First-principles data

At the DFT-PBE level, ZnMg₆S₇ (No. 166) (+1.5% uniaxial strain along [0001]) shows a hole effective mass (harmonic mean over directions) of 1.015 m_0, an E_strained − E_unstrained of 1.564 meV per atom and a uniaxial stress (tension positive) of 1.965 GPa. According to DFT-PBEsol, NiLaBN (No. 129) (+2.4% biaxial strain in the (110) plane) has a strain along the (110) plane normal of -1.583 %. According to DFT-PBE, AlInAsSb (No. 25) has a V/N of 29.7 Å³ per atom. At the PET-OMat-S (machine-learned potential) level, TaZrSi₂ (No. 26) shows a Hill-averaged shear modulus GH of 100.4 GPa, an E_Hill of 250.9 GPa and a highest Γ-point phonon frequency of the simulation cell of 421.3 1/cm. According to DFT-r2SCAN, AlSc₂InN₄ (No. 115) (-0.75% biaxial strain in the (001) plane) has a calculated electronic band gap of 2.16 eV. At the PET-MAD-S 1.6 (machine-learned potential) level, Li₂O (No. 225) (+1.2% biaxial strain in the (110) plane) shows a lowest optical phonon frequency at Γ (imaginary shown as negative) of 433.4 1/cm. At the CHGNet 0.3.0 (machine-learned potential) level, RhTbSi₃ (No. 107) (+1.5% biaxial strain in the (001) plane) shows a V/N of 17.2 Å³ per atom. According to DFT-r2SCAN, Al₂GaInO₆ (No. 146) has an electron band mass of 0.31 m_0. At the DFT-r2SCAN level, AlIn₂Sb₂As (No. 44) shows a V/N of 30.7 Å³ per atom. At the DFT-PBEsol level, SnNaN (No. 186) (-2% uniaxial strain along [0001]) shows a unit cell dimension a of 3.327 angstrom, a length of lattice vector c of 10.67 angstrom, a volumetric mass density of 5.058 g/cm³, an average nearest-neighbour interatomic distance of 2.291 angstrom, a shortest N nearest-neighbour distance of 2.199 angstrom and a maximum first-shell bond length around nitrogen of 2.199 angstrom. Measurements on unstrained SnNaN (P63mc) find a = 3.331, c = 10.892 Å (220 K, diffraction). At the DFT (LDA) level, Pt₂Co₃Fe₃ (No. 47) (+2.25% uniaxial strain along [100]) shows an electronic DOS in a window of about ±0.2 eV centered on the Fermi energy of 1.246 states/eV per atom, a degree of spin polarisation around EF of -24.64 % and a maximum atom-resolved spin moment of 2.541 μB. At the GFN1-xTB (tight binding) level, hexagonal diamond Sn (P63/mmc) shows a lowest optical phonon frequency at Γ (imaginary shown as negative) of 22.30 1/cm.